Simulation summary

Compound & Space group & System & Theory & Remark & Result & measured \\
\hline
Ag4In2SnSb (silver indium tin antimonide) & Pm, no. 6 & - & PBEsol & - & formation energy 0.01 eV/atom & - \\
Ti3MoRu2 & P4/mmm & - & r2SCAN & - & formation energy -0.58 eV/atom & - \\
LiSb3O8 & P21/c, no. 14 & - & MACE-MPA-0 (machine-learned potential) & - & mean atomic volume 11.5 Å^3/atom & - \\
I & I4/mmm & at 6 GPa & rev-vdW-DF2 & - & mean atomic volume 31.2 Å^3/atom & I (Cmce) at ambient pressure: volume = 42.63 Å³/atom (diffraction) \\
NbSeTe & - & sheet, on the lattice of MoSeTe & rSCAN & doubtful & workfunction 5.01 eV & - \\
RbGeBi & P63mc & - & PET-OMat-S (machine-learned potential) & - & formation energy -0.14 eV/atom & - \\
intermetallic Hf8Cr & I4/mmm, no. 139 & fixed Nb8Cr cell & r2SCAN+rVV10 & - & DOS within ~0.2 eV of EF 1.273 states/eV per atom & - \\
C5RuSe5 & C2/c, no. 15 & - & HSE06 & - & computed energy gap 1.75 eV & - \\
C20H16Br4FeS8Se8 & P-1, no. 2 & [010] axis strained by +1%, remaining dimensions unchanged & SOGGA & - & DOS within ~0.4 eV of EF 0.128 states/eV per atom; spin polarization near the Fermi level -43.53 %; largest atomic spin magnetic moment 3.614 μ_B & - \\
Pb3SeTe2 & Immm, no. 71 & - & AM05 & - & formation energy -0.46 eV/atom & - \\
infinite-layer SrCuO2 & P4/mmm, no. 123 & - & SevenNet-l3i5 (machine-learned potential) & - & Voigt–Reuss–Hill shear modulus 60.91 GPa; VRH Young's modulus 154.3 GPa; c11 233.2 GPa; c12 122.2 GPa; c13 40.59 GPa; c33 162.8 GPa & - \\
SnPtS3Te & P3m1 & +1.6% uniaxial strain along [11-20] & r2SCAN+rVV10 & - & DOS within ~0.2 eV of EF 0.217 states/eV per atom; total energy per atom referenced to zero strain 1.727 meV per atom; stress along the uniaxial loading direction (positive for tension) 1.657 GPa & - \\
BaBiPO6 & P312, no. 149 & - & r2SCAN & - & bulk modulus 104 GPa & - \\
intermetallic WPd8 & I4/mmm, no. 139 & - & PBEsol & - & formation energy -0.14 eV/atom & - \\
Y3LuSc2O9 & P3m1 & - & MACE-MPA-0 (machine-learned potential) & - & softest optical mode frequency at q = 0 (negative if unstable) 58.39 cm^-1 & - \\
CsLuCdSe3 & Cmcm & - & PBEsol & - & mean atomic volume 29.9 Å^3/atom & - \\
MgNi2Ga & P42/mmc & - & SOGGA & - & formation energy -0.32 eV/atom & - \\
Fe4Ga5Si3 (iron gallium silicide) & C2, no. 5 & - & PBEsol & - & mean atomic volume 14.8 Å^3/atom & - \\
V7Rh & I4/mmm & -2% biaxial strain in the (001) plane & rMS-RPBEl & - & mean atomic volume 13.0 Å^3/atom & - \\
intermetallic La2NiPdZn & Imm2, no. 44 & - & MACE-MPA-0 (machine-learned potential) & without LO-TO splitting & highest Γ-point phonon frequency 146 cm^-1 & - \\
InAlB2Sb4 & I-42m, no. 121 & - & LAK & - & mean atomic volume 25.9 Å^3/atom & - \\
Ca3SnSe4 (calcium tin selenide) & P4/mmm, no. 123 & - & HSE06 & - & computed lowest direct band-gap energy E_dir 0.778 eV & - \\
AsInS2 & R3m & - & PET-OMAD-S (machine-learned potential) & doubtful: it relaxed to a cell whose proportions differ from the given one's by over 8% & mean atomic volume 21.3 Å^3/atom & - \\
NiPtF6 (nickel platinum fluoride) & R-3, no. 148 & - & B3LYP & - & magnetic moment 0.25 μB/atom & saturation moment per atom = 0.136 μB (LiSbF6 type, 4.2 K, magnetization vs 1/H) \\